{"formula": "RuB2", "sg": "Pmmn", "xc": "isotropic Eliashberg theory in r²SCAN", "superconducting temperature by isotropic Eliashberg theory [K]": 0.5, "lab value": "superconducting temperature = 1.5 K (by magnetic susceptibility, on a polycrystal)"}